Y2ScIrAl3Sn2 (Amm2) / vdW-DF (remark: doubtful: it includes the strain energy of another functional's geometry) / formation energy: -0.75 eV per atom
In2SSe2 (Cc) / DFT-PBEsol / formation energy: -0.50 eV per atom
Pt2NiAl3 (#72) / LAK / formation energy: -0.69 eV per atom
FePt6Pd (P4/mmm) / MACE-MPA-0 (machine-learned potential) / formation energy: -0.14 eV per atom
pentaerythritol (C5H12O4) / rVV10 / formation energy: -0.53 eV per atom [expt.: formation enthalpy -920.5 kJ/mol (combustion calorimetry)]
As3SeS2Cl3 (#1), P1 order with 53% unlike pairs / DFT (LDA) (remark: doubtful: it includes the strain energy of another functional's geometry) / formation energy: -0.59 eV per atom
AuAg2Sn2 (#51) / DFT-PBEsol / formation energy: -0.01 eV per atom
AlBiS (#36) / DFT-r2SCAN / formation energy: -0.64 eV per atom
InScS2 (#3) / BEEF-vdW (remark: doubtful: it includes the strain energy of another functional's geometry) / formation energy: -1.11 eV per atom
Hf3Sn (Pm-3m) / DFT-HSE06 / formation energy: -0.25 eV per atom
Ca2Zn4AlSi3 (#21) / SG4 / formation energy: -0.26 eV per atom
W2Rh2CoAl5 (#2), P-1 order / DFT-r2SCAN / formation energy: -0.47 eV per atom
In2Al5As4Sb3 (R3m) / DFT-r2SCAN / formation energy: -0.38 eV per atom
Pb2TiSnO6 (#225) / DFT-PBEsol / formation energy: -1.89 eV per atom
Ca2Au3As4 (#99) / MACE-MPA-0 (machine-learned potential) / formation energy: -0.47 eV per atom
NbMnRuGa (F-43m) / r²SCAN+rVV10 (remark: doubtful) / formation energy: -0.29 eV per atom
BeHgZn2S3Se (Cm) / PET-OMat-S (machine-learned potential) / formation energy: -0.59 eV per atom
Ta3Mo4 (R3m) / SevenNet-0 (machine-learned potential) / formation energy: -0.23 eV per atom
ZrOs2Sn (Fm-3m) / DFT (LDA) / formation energy: -0.19 eV per atom
RbTl3I4 (#65) / AM05 / formation energy: -1.05 eV per atom
Nb5Au3 (P4/mmm) / DFT (LDA) (remark: doubtful: it includes the strain energy of another functional's geometry) / formation energy: -0.15 eV per atom
V3N (#182) / DFT-r2SCAN / formation energy: -0.78 eV per atom
Nb4VRh5 (#123) / DFT-r2SCAN / formation energy: -0.45 eV per atom
Sn5Ge2Pb3 (R3m) / DFT-r2SCAN / formation energy: 0.17 eV per atom